DFT results

## gamma-titanium monohydride in P42/mmc
optB86b-vdW results
remark: doubtful: it includes the strain energy of another functional's geometry
ΔE_f: -0.39 eV per atom

## ordered AuTe0.125S0.375Se0.5 in P3m1
r2SCAN+D3(BJ) results
ΔE_f: 0.14 eV per atom

## W3SnS7Se in P3m1
MACE-MPA-0 (machine-learned potential) results
remark: doubtful: it includes the strain energy of another functional's geometry
ΔE_f: -0.52 eV per atom

## Li4Mn3O6F in C2/m
PBE+U results
ΔE_f: -2.27 eV per atom

## VCd7Ge in Cmmm
PBE results
ΔE_f: 0.17 eV per atom

## Pb3SiO8 in Cmmm
PBE results
ΔE_f: -1.17 eV per atom

## TiAlNb5Ru7 in Amm2
LDA results
remark: doubtful: it includes the strain energy of another functional's geometry
ΔE_f: -0.34 eV per atom

## tetragonal perovskite barium plumbate
r2SCAN results
remark: doubtful: it includes the strain energy of another functional's geometry
ΔE_f: -1.96 eV per atom

## Ba2SrPb3O9 in Pm
vdW-DF-cx results
remark: doubtful: it includes the strain energy of another functional's geometry
ΔE_f: -1.92 eV per atom

## SnSi2 in I4/mmm
PBE results
ΔE_f: 0.40 eV per atom

## ordered W0.5Mo0.5N in Pmm2
LDA results
ΔE_f: -0.65 eV per atom

## Cd3BeZnSeTe4 in C222
rSCAN results
remark: doubtful: it includes the strain energy of another functional's geometry
ΔE_f: -0.55 eV per atom

## GaSbAs2 in R3m
PBEsol results
ΔE_f: 0.10 eV per atom

## ordered Cd0.75Hg0.25S0.25Te0.75 in Ima2
MACE-MPA-0 (machine-learned potential) results
ΔE_f: -0.42 eV per atom

## Sr2ZrMnO6 in P4/mmm
PBE results
remark: not the ground state
ΔE_f: -2.75 eV per atom

## MgCuCrO4 in Pnma
PBE+U results
ΔE_f: -1.90 eV per atom

## ordered Sc0.5In0.5N in R-3m
rVV10 results
ΔE_f: -0.88 eV per atom

## SnCd3Se2Te2 in Pm
PBEsol results
remark: doubtful: it includes the strain energy of another functional's geometry
ΔE_f: -0.32 eV per atom

## Li4Tl2CTe in R-3m
LAK results
remark: doubtful: it includes the strain energy of another functional's geometry
ΔE_f: 0.21 eV per atom

## Ga2SbAs in P3m1, P3m1 order with 38% unlike pairs
PBEsol results
ΔE_f: -0.17 eV per atom

## Sr2ScTaO6 in P4/mmm
MACE-MPA-0 (machine-learned potential) results
ΔE_f: -3.30 eV per atom

## Sn2SSe3 in P-3m1, P-3m1 order with 12% unlike pairs
PBE+rVV10L results
remark: doubtful: it includes the strain energy of another functional's geometry
ΔE_f: -0.37 eV per atom

## Mo3Ti4N7 in C2/m
PBEsol results
ΔE_f: -1.28 eV per atom

## AgTlTe2 in I-4m2
r2SCAN results
ΔE_f: -0.05 eV per atom
observed: formation enthalpy = -71.51 kJ/mol (298 K, EMF)

## InAl3O6 in R3
PBE results
ΔE_f: -2.56 eV per atom

## Zr4AlGe in P-6m2
PBE results
remark: doubtful: it includes the strain energy of another functional's geometry
ΔE_f: -0.47 eV per atom

## Pd2InAl3 in Fmm2
PBE results
remark: doubtful: it includes the strain energy of another functional's geometry
ΔE_f: -0.42 eV per atom

## TiPtS2Se2 in P2/m
PBE+D3(BJ) results
ΔE_f: -0.75 eV per atom

## L10 NiPd
LAK results
remark: doubtful: it includes the strain energy of another functional's geometry
ΔE_f: 0.05 eV per atom

## ScInAlN3 in P3m1
MS2 results
remark: doubtful: it includes the strain energy of another functional's geometry
ΔE_f: -0.95 eV per atom

## Sb2FeAlO6 in C2/m
PBE results
remark: doubtful: it includes the strain energy of another functional's geometry
ΔE_f: -1.41 eV per atom

## Au2SiP2 in Cmcm
MACE-MPA-0 (machine-learned potential) results
ΔE_f: 0.14 eV per atom